Crystal	Space group	Case	Functional	Remark	Highest-frequency Γ mode without LO–TO splitting [cm^-1]	experiment
gallium antimonide	-	under biaxial strain of -2.4% in the (001) plane, other dimensions fixed	DFT (r2SCAN)	without LO-TO splitting	239	unstrained GaSb (zinc blende, F-43m): highest zone-centre phonon 225.6 cm⁻¹ (Raman scattering)
tetragonal Co₈Pt	I4/mmm, No. 139	-	PET-OMat-S (machine-learned potential)	without LO-TO splitting	265	-
rhombohedral AlCu₃Ni₃Ag	R3m, No. 160	-	MACE-MPA-0 (machine-learned potential)	without LO-TO splitting	323	-
tetragonal Mo₂Ti₅	I4/mmm, No. 139	-	DFT (PBEsol)	without LO-TO splitting	256	-
ZnInSiN3	Cc	-	PET-OMAD-S (machine-learned potential)	without LO-TO splitting	855	-
tetragonal Pd₂LaGeSb	P4/nmm, No. 129	-	DFT (PBEsol)	without LO-TO splitting	233	-
Hf3ZrBi2As2	P3m1	-	PET-OMAD-S (machine-learned potential)	without LO-TO splitting	258	-
CdZr3C2	P63/mmc	-	PET-OMat-S (machine-learned potential)	without LO-TO splitting	570	-